DFT results

Compound; Space group; System; Method; Volume per atom [Å3/atom]; lab value
rhombohedral phosphorus triiodide; R-3, no. 148; -; r²SCAN+D3(BJ); 39.6; -
quartz (silicon dioxide); P3221, no. 154; +1.6% biaxial strain in the (0001) plane; PET-OMat-S (machine-learned potential); 13.6; unstrained SiO2 (P3121): volume 12.56 Å³/atom (diffraction)
trigonal Zn6Se5Te; P3m1, no. 156; -; SevenNet-0 (machine-learned potential); 24.6; -
Fe5Ni; Cmmm; -1% uniaxial strain along [100]; PBEsol; 10.8; -
monoclinic ordered MoSi0.5Ge1.5; Pm, no. 6; +1% biaxial strain in the (001) plane; r2SCAN; 15.5; -
gold; -; -; r²SCAN+rVV10; 17.4; volume 16.88 Å³/atom (293 K, diffraction)
orthorhombic ReVHf; Imma, no. 74; +1% uniaxial strain along [100]; PBEsol; 16.3; -
tetragonal Ru2PbSrO6; I-42m, no. 121; -0.5% biaxial strain in the (110) plane; PBEsol; 11.9; -
zinc-blende AlAs; F-43m; -; TPSS; 23.2; volume 22.67 Å³/atom (diffraction)
MgZnO2; R-3m; -; vdW-DF-cx; 9.7; -
Co3Ni4Cu; P3m1; -3% biaxial strain in the (10-10) plane; EAM (force field); 10.8; -
cubic AgMgN; F-43m, no. 216; -; optB88-vdW; 14.3; -